DFT results

vdW-DF2 run on Pb5S3Se2 (space group I4/mmm), (110) surface, 12.0 Å film finished: calculated direct band gap = 1.270 eV
WC run on chalcopyrite ZnSiP₂, substitutional Pt impurity at the Si site (Pt_Si), substituted fraction x = 1/10 (remark: doubtful: it includes the strain energy of another functional's geometry) finished: substitution energy = 1.69 eV
HISS run on Rb₃AuSn₄ (space group Pmmn), (100) facet, t_film = 7.1 Å finished: calculated direct band gap = 1.468 eV
DFT-HSE06 run on NiAs-type TiS, substitutional C impurity at the S site (C_S), substituted fraction x = 1/18 finished: substitution energy = 2.44 eV
vdW-DF2 run on HfTaSSe3 (space group P3m1), I substituting for S, 1 in 4 (remark: doubtful: the average over energy may be far from the value at the Fermi level itself, and can even change the other way) finished: electronic density of states near the Fermi level (within about 0.4 eV) = 0.321 states/eV per atom
r²SCAN+SOC run on HgTlCl (space group P4/nmm), (100) facet, t_film = 8.7 Å finished: ionization potential = 5.29 eV
DFT (LDA) run on LaScZn4 (space group F-43m), neutral Zn vacancy, 24-atom cell, from the pure elements (remark: doubtful: it includes the strain energy of another functional's geometry) finished: formation energy E_f = 1.50 eV
PET-OMat-S (machine-learned potential) run on Y₃AuZn₂ (space group P4/mmm), neutral Zn vacancy defect (Vac_Zn), 24-atom simulation cell, with respect to the elemental phases finished: formation energy E_f = 1.37 eV
SOGGA run on Sc₃Pt₂Sn₃ (space group P6̄2m), (101̄0) facet, t_film = 6.4 Å finished: WF = 3.89 eV
BEEF-vdW run on WMo₃ReS₁₀ (space group Cm), 2D sheet, layer count 1 finished: electronic density of states near the Fermi level (within about 0.2 eV) = 0.326 states/eV per atom
DFT-HSE06 run on BaInAs (space group Pnma) finished: electronic density of states near the Fermi level (within about 0.4 eV) = 0.152 states/eV per atom
rev-vdW-DF2 run on NbWSe₂Te₂ (space group Cm) (remark: doubtful: it includes the strain energy of another functional's geometry) finished: formation energy = -0.40 eV per atom
DFT-PBEsol run on V₂FeNiSn₂ (space group I4̄2d) finished: calculated direct band gap = 0.609 eV
DFT-r2SCAN run on Ag₄Zn₂Ga₅ (space group C2/m), (001) facet, t_film = 6.3 Å (remark: doubtful) finished: electronic density of states near the Fermi level (within about 0.2 eV) = 0.391 states/eV per atom
r²SCAN+SOC run on TaRhNiZn (space group I4̄m2), substitutional W impurity at the Ta site (W_Ta), substituted fraction x = 1/8 (remark: doubtful: it includes the strain energy of another functional's geometry) finished: substitution energy = 1.53 eV
DFT-HSE06 run on LiFeO3 (space group Pnna) (remark: not the ground state; doubtful) finished: calculated bandgap = 0.93 eV
r²SCAN+rVV10 run on FePtNi2 (space group I-4m2) finished: formation energy = -0.21 eV per atom
optB88-vdW run on Zr2Pd2Ag2InAl (space group P-4m2), neutral In vacancy, 32-atom cell, from the pure elements (remark: doubtful: it includes the strain energy of another functional's geometry) finished: formation energy E_f = 2.28 eV
HSE12s run on La3Te2S (space group P-3m1), (10-10) surface, 11.2 Å film finished: WF = 3.22 eV
PBEsol+D3(BJ) run on Ga₂BiSbO₈ (space group Cmmm), (010) facet, t_film = 10.0 Å finished: electron affinity (EA) = 7.16 eV
DFT-HSE06 run on TiPt (space group P4/mmm), neutral O interstitial, 32-atom cell finished: electronic density of states near the Fermi level (within about 0.4 eV) = 0.723 states/eV per atom
WC run on LaSF (space group P63/mmc), neutral F vacancy, 24-atom cell finished: calculated max. energy gap near E_F = 1.625 eV, calculated E_gap (HOMO-LUMO) = 0.000 eV; vs lab value: undoped LaSF (tetragonal, PbFCl type, P4/nmm): optical gap 3.0 eV (diffuse reflectance)
DFT-HSE06 run on SrMgHfPt₂ (space group I4̄m2), (100) facet, t_film = 4.3 Å (remark: doubtful: it includes the strain energy of another functional's geometry) finished: surface energy γ = 1.12 J m⁻²
DFT-HSE06 run on Au3Al2 (space group R-3m) finished: electronic density of states near the Fermi level (within about 0.2 eV) = 0.292 states/eV per atom
DFT-HSE06 run on La₆ZnBi₂ (space group P6̄2m), (101̄0) facet, t_film = 7.5 Å (remark: doubtful: it includes the strain energy of another functional's geometry) finished: surface energy γ = 0.79 J m⁻²
DFT-HSE06 run on CuGeNO (space group Pmc2₁) finished: calculated direct band gap = 2.925 eV
TM run on Ga3SeS2 (space group Cm) (remark: doubtful: it includes the strain energy of another functional's geometry) finished: formation energy = -0.64 eV per atom
DFT-HSE06 run on Rb₂VSe₅ (space group C2), (001) facet, t_film = 4.9 Å (remark: not the ground state) finished: net magnetic moment μ = 0.12 Bohr magnetons per atom
r²SCAN+rVV10 run on Sc₂ZrAl₆ (space group P6/mmm), (101̄0) facet, t_film = 6.6 Å finished: WF = 4.32 eV
r²SCANh run on K2SiAs2 (space group Ibam) finished: calculated max. energy gap near E_F = 1.839 eV, calculated E_gap (HOMO-LUMO) = 1.839 eV
DFT-HSE06 run on Ga₂GeSe (space group I4̄2d), (110) facet, t_film = 4.0 Å finished: calculated direct band gap = 2.050 eV
DFT-HSE06 run on AgAlTe₂ (space group I4̄2d) finished: calculated max. energy gap near E_F = 2.113 eV, calculated E_gap (HOMO-LUMO) = 2.113 eV; vs lab value: band gap 2.27 eV (300 K, room-temperature measurement quoted from Tell et al.)